{"compound": "CaTi2O5", "space_group": "Pmmn", "method": "PBE+rVV10L", "conduction-band effective mass [m_e]": 1.26}
{"compound": "Al8AsP3Sb4", "space_group": "R3m", "system": "+3% uniaxial strain along [11-20]", "method": "PBE", "remark": "doubtful: it includes the strain energy of another functional's geometry", "E_strain [meV per atom]": 1.101}
{"compound": "Zn2InAl3O8", "space_group": "Cm", "system": "-1% uniaxial strain along [100]", "method": "PBE", "E_strain [meV per atom]": 0.856, "uniaxial normal stress (compression negative) [GPa]": -2.409}
{"compound": "MgZnSiGeO6", "space_group": "R3", "system": "-1.5% biaxial strain in the (0001) plane", "method": "PBE", "conduction-band effective mass [m_e]": 0.34}
{"compound": "Bi₂FeO₆Sc", "space_group": "R3", "system": "+1% biaxial strain in (0001), no Poisson relaxation", "method": "PBE", "nearest-neighbor distance averaged over all atoms [Å]": 2.073, "shortest Fe–neighbor distance in the first coordination shell [Å]": 1.985, "maximum first-shell Fe–neighbour separation r_max [Å]": 2.223}
{"compound": "Ta2PdS6", "system": "sheet, +1% biaxial strain in its plane", "method": "PBE", "N(E) within ~0.2 eV of EF [states/eV per atom]": 0.102, "E_strain [meV per atom]": 2.282, "average in-plane stress (tensile positive) [N/m]": 1.157}
{"compound": "L12 PtNi3", "space_group": "Pm-3m", "system": "at 6 GPa", "method": "PBE", "N(E) within ~0.2 eV of EF [states/eV per atom]": 1.550, "electron spin polarization in an energy window around EF [%]": -67.48, "largest local magnetic moment (spin contribution) [μB]": 0.712}
{"compound": "La₂OSe₂", "space_group": "P2₁/c", "system": "ε_biax = +1.6% in the (001) plane", "method": "PET-MAD-S 1.6 (machine-learned potential)", "E_strain [meV per atom]": 3.681, "average in-plane stress (tensile positive) [GPa]": 1.529}
{"compound": "InO₃Sc", "space_group": "C2/m", "system": "under 2.5 GPa", "method": "HSEsol", "theoretical direct gap Eg,dir [eV]": 4.636}
{"compound": "AgCrSe2", "space_group": "R3m", "system": "-0.5% biaxial strain in the (0001) plane", "method": "CHGNet 0.3.0 (machine-learned potential)", "lowest ω_opt(Γ) (< 0 if imaginary) [cm-1]": -27.44}
{"compound": "MgReS4", "space_group": "P2/m", "system": "on the lattice of MnReS4", "method": "PBEsol", "N(E) within ~0.2 eV of EF [states/eV per atom]": 0.317}
{"compound": "HfSe₂Te₂W", "system": "free-standing 2D crystal", "method": "PET-OMat-S (machine-learned potential)", "E_form [eV atom⁻¹]": -0.53}
{"compound": "LiO₃Ta", "space_group": "Pnma", "experimental value": "LiO3Ta (R3c): band gap 4.5 eV (UV absorption edge)", "method": "HSE06@PBE", "theoretical Eg [eV]": 4.48}
{"compound": "wurtzite InN", "space_group": "P6₃mc", "system": "under uniaxial strain of +3% in the [0001] direction, other dimensions fixed", "method": "PET-OMat-S (machine-learned potential)", "lowest ω_opt(Γ) (< 0 if imaginary) [cm-1]": 83.74}
{"compound": "NiPdSn₂", "space_group": "P2₁/m", "method": "PET-OMat-S (machine-learned potential)", "lowest ω_opt(Γ) (< 0 if imaginary) [cm-1]": 65.77}
{"compound": "perovskite CrO₃Y", "system": "ε_biax = -0.5% in the (001) plane", "experimental value": "CrO3Y (orthorhombic distorted perovskite, Pnma): a = 5.244, b = 5.524, c = 7.536 Å (ceramic, 300 K, Pbnm setting, powder XRD, on the paper's own axes); unstrained CrO3Y (perovskite, Pnma): density 5.746 g/cm³ (from unit-cell volume)", "method": "PBE", "remark": "not the ground state", "unit cell dimension a [Å]": 5.554, "unit-cell edge length b [Å]": 7.553, "c-axis length [Å]": 5.292, "crystallographic density Dx [g/cc]": 5.652, "nearest-neighbor distance averaged over all atoms [Å]": 2.044, "shortest Y–neighbor distance in the first coordination shell [Å]": 2.236}
{"compound": "Co4Cu3Al7", "space_group": "P3m1", "system": "+1.6% uniaxial strain along [11-20]", "method": "PBE", "N(E) within ~0.4 eV of EF [states/eV per atom]": 0.635, "electron spin polarization in an energy window around EF [%]": -31.48, "largest local magnetic moment (spin contribution) [μB]": 1.182, "E_strain [meV per atom]": 1.356, "uniaxial normal stress (compression negative) [GPa]": 2.009}
{"compound": "GeNi₂", "space_group": "P6₃/mmc", "system": "lattice fixed to that of Ni₂Si", "method": "PBEsol", "N(E) within ~0.2 eV of EF [states/eV per atom]": 0.544, "largest local magnetic moment (spin contribution) [μB]": 0.000}
{"compound": "GeSi₃Sn₂", "space_group": "Imm2", "method": "PBEsol", "atomic volume [A^3/atom]": 24.8}
{"compound": "Cd₆S₂SeTe₃", "space_group": "P31m", "method": "r2SCAN", "E_form [eV atom⁻¹]": -0.65}
{"compound": "ZrNiCu", "space_group": "P-62m", "method": "SevenNet-0 (machine-learned potential)", "remark": "doubtful: it relaxed to a cell whose proportions differ from the given one's by over 8%", "compression modulus [GPa]": 146}
{"compound": "Cs2TaNbO6", "space_group": "Pmm2", "method": "HSE06@PBE", "theoretical direct gap Eg,dir [eV]": 4.365}
{"compound": "Ge₅Si₁₁", "space_group": "Pm", "system": "ε_biax = +1% in the (010) plane", "method": "PBE", "theoretical direct gap Eg,dir [eV]": 0.424}
{"compound": "8H-ZnS", "space_group": "P63mc", "experimental value": "ZnS (cubic, F-43m): electronic permittivity 5.13", "method": "PBEsol", "lowest ω_opt(Γ) (< 0 if imaginary) [cm-1]": 33.24, "⟨ε∞⟩": 6.084}
{"compound": "AlAs₂FeSe₆", "space_group": "R3m", "method": "PBEsol", "atomic volume [A^3/atom]": 24.8}
{"compound": "ZrSi5N8", "space_group": "I-4", "system": "+0.75% biaxial strain in the (001) plane", "method": "GFN1-xTB (tight binding)", "E_strain [meV per atom]": 0.852, "average in-plane stress (tensile positive) [GPa]": 1.636}
{"compound": "Ga₃InS₂Se₂", "space_group": "P3m1", "system": "ε_[112̄0] = +2%, uniaxial", "method": "optB88-vdW", "directionally averaged hole effective mass (harmonic mean) [m_e]": 0.242}
{"compound": "ε-Cu₃Sn", "space_group": "Pmmn", "system": "ε_biax = -0.75% in the (001) plane", "experimental value": "unstrained Cu3Sn (phase not stated): band gap 0 eV (a metal, no gap)", "method": "LDA", "theoretical Eg [eV]": 0.00}
{"compound": "Ga₂Pb", "space_group": "Fd3̄m", "method": "LDA", "N(E) within ~0.2 eV of EF [states/eV per atom]": 0.424}
{"compound": "SnTe₂Zn", "space_group": "P6̄m2", "method": "rev-vdW-DF2", "unit cell dimension a [Å]": 4.304, "c-axis length [Å]": 18.51, "crystallographic density Dx [g/cc]": 4.914, "nearest-neighbor distance averaged over all atoms [Å]": 2.762}
{"compound": "Ti4Ni4GeSi3", "space_group": "Pm", "method": "PBEsol", "shortest Ni–neighbor distance in the first coordination shell [Å]": 2.271, "maximum first-shell Ni–neighbour separation r_max [Å]": 2.914}
{"compound": "B₂La₄N₅", "space_group": "C2/m", "system": "ε_[100] = -0.8%, uniaxial", "method": "PBEsol", "maximum first-shell La–neighbour separation r_max [Å]": 2.968, "average strain perpendicular to the loading direction [%]": 0.223}